At the GGA-PBEsol level, Ti2SbTe in P-6m2 shows a volume of 21 Å³ per atom. According to HSE, ilmenite-type zinc metagermanate has a volume of 10 Å³ per atom. According to r²SCAN, LuGaTe2 in Fd-3m has a volume of 30 Å³ per atom. According to r²SCAN+rVV10, LiBeBr3 in P42/mnm has a volume of 26 Å³ per atom. According to r²SCAN, Li2TiH6 in P-62m has a volume of 7 Å³ per atom. At the r²SCAN level, TcIr7 in Fm-3m shows a volume of 14 Å³ per atom. At the r²SCAN level, CaCdH in Cmcm shows a volume of 21 Å³ per atom. At the r²SCAN+rVV10 level, zinc indium selenide in R3m shows a volume of 26 Å³ per atom. Experiment gives ZnIn2Se4 (I-4) a volume of 26.60 Å³/atom (diffraction).